Computed values

Within LDA, RbTl2Bi (space group Fm-3m) is found to have a cell volume per atom of 31.8 A^3/atom.
AlB2Sb3 (space group Cmcm) was studied in LDA, where its cell volume per atom equals 20.1 A^3/atom.
Within MACE-MPA-0 (machine-learned potential), CoPd2NiGe4 (space group Pm) is found to have a cell volume per atom of 14.9 A^3/atom.
Within MACE-MPA-0 (machine-learned potential), Hf3GeO8 (space group P2/m) is found to have a cell volume per atom of 12.0 A^3/atom.
ordered Zr0.5Ti0.5Si2 (space group C2/m) ((010)-plane biaxial strain: +0.5%) was studied in PET-MAD-S 1.6 (machine-learned potential), where its cell volume per atom equals 15.6 A^3/atom.
rock-salt tin telluride (space group Fm-3m) (ε_[110] = +2.4%, uniaxial) was studied in vdW-DF-cx, where its cell volume per atom equals 31.7 A^3/atom. Experimentally, unstrained SnTe (Fm-3m) has a volume of 31.55 Å³/atom (diffraction).
Within LDA, IrPt (space group R-3m) is found to have a cell volume per atom of 14.2 A^3/atom.
Within LDA, IrNiSi (space group F-43m) is found to have a cell volume per atom of 13.5 A^3/atom.
Within MACE-MPA-0 (machine-learned potential), rock-salt thallium bromide (space group Fm-3m) is found to have a cell volume per atom of 38.8 A^3/atom. Experimentally, TlBr (Pm-3m) has a volume of 31.52 Å³/atom (diffraction).
Within MACE-MPA-0 (machine-learned potential), WSiC2 (space group P63mc) (ε_[0001] = -4.5%, uniaxial) is found to have a cell volume per atom of 11.6 A^3/atom.
PtNi2 (space group P-3m1) was studied in SevenNet-l3i5 (machine-learned potential), where its cell volume per atom equals 13.0 A^3/atom.
CZTS (Cu2ZnSnS4) (space group Pmn21) was studied in LDA, where its cell volume per atom equals 19.0 A^3/atom. In experiments on Cu2ZnSnS4 (I-4), the volume is 20.02 Å³/atom (293 K, diffraction).
Within MACE-MPA-0 (machine-learned potential), In2CO (space group Imma) is found to have a cell volume per atom of 13.9 A^3/atom.
Within PET-MAD-S 1.6 (machine-learned potential), SnGe2S3 (space group P-3m1) is found to have a cell volume per atom of 21.5 A^3/atom.
Within r2SCAN, Hf4Ni7Ge6 (space group Im-3m) ((001)-plane biaxial strain: +4.5%) is found to have a cell volume per atom of 14.8 A^3/atom.
CsCl-type BePd was studied in PW91, where its cell volume per atom equals 11.4 A^3/atom. In experiments on BePd (Pm-3m), the volume is 11.13 Å³/atom (diffraction).
TiWCP (space group R3m) was studied in PET-MAD-S 1.6 (machine-learned potential), where its cell volume per atom equals 12.7 A^3/atom.
Within PBEsol, ordered NiGe0.5Si0.5 (space group Pmn21) ((010)-plane biaxial strain: -1%) is found to have a cell volume per atom of 12.3 A^3/atom.
Within r2SCAN, RbCuSe (space group F-43m) is found to have a cell volume per atom of 29.1 A^3/atom.
Within PBEsol, Ti2NbCu3 (space group P3m1) (pressurized to 15 GPa) is found to have a cell volume per atom of 13.0 A^3/atom.
Within GFN1-xTB (tight binding), WMo2VS8 (space group Imm2) ((010)-plane biaxial strain: -3.6%) (remark: doubtful: it relaxed to a cell whose proportions differ from the given one's by over 8%) is found to have a cell volume per atom of 15.9 A^3/atom.
Mg3Ga2N4 (space group C2/c) was studied in PET-OMat-S (machine-learned potential), where its cell volume per atom equals 11.7 A^3/atom.
MgZnW2O6 (space group R3) was studied in PBEsol, where its cell volume per atom equals 10.5 A^3/atom.
Within PBEsol, CuSn2 (space group Amm2) (at 1.5 GPa) is found to have a cell volume per atom of 21.6 A^3/atom.
WMoTe4 (space group P-6m2) (-2.25% biaxial strain in the (0001) plane) was studied in rev-vdW-DF2, where its cell volume per atom equals 24.6 A^3/atom.
Li2BiNbO6 (space group R-3) was studied in PBEsol, where its cell volume per atom equals 11.2 A^3/atom.
TiAl3C3 (space group P63/mmc) was studied in PBE, where its cell volume per atom equals 11.1 A^3/atom.
Within MACE-MPA-0 (machine-learned potential), TiWAl2 (space group Pmmm) is found to have a cell volume per atom of 15.5 A^3/atom.
Within SevenNet-0 (machine-learned potential), ordered Si0.5Sn0.5 (space group Imm2) is found to have a cell volume per atom of 27.3 A^3/atom.
La2NiZnS6 (space group R-3) (pressurized to 4 GPa) was studied in PBE, where its cell volume per atom equals 19.1 A^3/atom.
MoSSe (space group Cm) (at 2 GPa) was studied in PBE+D3(BJ), where its cell volume per atom equals 17.9 A^3/atom.
Within PET-OMat-S (machine-learned potential), LaLuY2O6 (space group Pm) (ε_[010] = -2%, uniaxial) is found to have a cell volume per atom of 14.2 A^3/atom.